With RS-DDH, we obtain for As substituting for O (next to 5 Li and 1 Nb) in Li3NbO4 in I-43m (1 in 16) (remark: doubtful) a calculated maximum bandgap in the neighbourhood of the Fermi energy of 2.461 eV.
With LDA, we obtain for cadmoselite (CdSe) a calculated maximum bandgap in the neighbourhood of the Fermi energy of 0.328 eV and a calculated E_gap (HOMO-LUMO) of 0.328 eV. Experimentally, it has a band gap of 1.74 eV (α, 298 K).
Calculations on Au substituting for In in delafossite AgInO2 in R-3m (1 in 7) with revM11 yield a calculated maximum bandgap in the neighbourhood of the Fermi energy of 7.093 eV, a calculated E_gap (HOMO-LUMO) of 7.093 eV, a total magnetic moment per cell of 2 Bohr magnetons and a max. atomic spin moment ms of 0.990 Bohr magnetons. Experimentally, undoped AgInO2 (R-3m) has a band gap of 2.0 eV.
Calculations on In6GaP7 in R3 with r²SCANh yield a calculated maximum bandgap in the neighbourhood of the Fermi energy of 1.639 eV and a calculated E_gap (HOMO-LUMO) of 1.639 eV.
With DSH, we obtain for a neutral Sc-on-Al antisite (site 1 of 2) in Sc3In3Al2N8 in P3m1 (32-atom cell) a calculated maximum bandgap in the neighbourhood of the Fermi energy of 3.296 eV and a calculated E_gap (HOMO-LUMO) of 3.296 eV.
Calculations on a neutral nitrogen vacancy (VN) (site 2 of 8) in InGa4Al3N8 in Cm (32-atom cell) with r2SCAN yield a calculated maximum bandgap in the neighbourhood of the Fermi energy of 1.781 eV and a calculated E_gap (HOMO-LUMO) of 0.144 eV.
With HSE06, we obtain for a neutral gold vacancy (VAu) in AuGaSe2 in Cc (32-atom cell) a calculated maximum bandgap in the neighbourhood of the Fermi energy of 1.929 eV and a calculated E_gap (HOMO-LUMO) of 0.000 eV.
Calculations on the neutral selenium self-interstitial (Se_i) in KAsSeO6 in P312 (27-atom cell) with HSEsol yield a calculated maximum bandgap in the neighbourhood of the Fermi energy of 2.860 eV and a calculated E_gap (HOMO-LUMO) of 2.860 eV.
With HISS, we obtain for a neutral interstitial fluorine atom (F_i) in SrPtWO6 in P312 (27-atom cell) a calculated maximum bandgap in the neighbourhood of the Fermi energy of 2.756 eV, a calculated E_gap (HOMO-LUMO) of 2.756 eV, a total magnetic moment per cell of 1 Bohr magnetons and a max. atomic spin moment ms of 0.648 Bohr magnetons.
Calculations on a neutral zinc vacancy (VZn) (site 1 of 3) in CdHg3Zn4Te8 in Pmm2 (32-atom cell) with r2SCAN yield a calculated maximum bandgap in the neighbourhood of the Fermi energy of 0.699 eV and a calculated E_gap (HOMO-LUMO) of 0.000 eV.
With DD-PBE0, we obtain for Ca2ZrO4 in Pbam a calculated maximum bandgap in the neighbourhood of the Fermi energy of 6.391 eV and a calculated E_gap (HOMO-LUMO) of 6.391 eV.
Calculations on NaTePO5 in P-1 with r²SCAN0 yield a calculated maximum bandgap in the neighbourhood of the Fermi energy of 6.356 eV and a calculated E_gap (HOMO-LUMO) of 6.356 eV. In experiments on NaTePO5 (P-1), the band gap is 3.83 eV (powder, 298 K, UV-vis-NIR diffuse reflectance).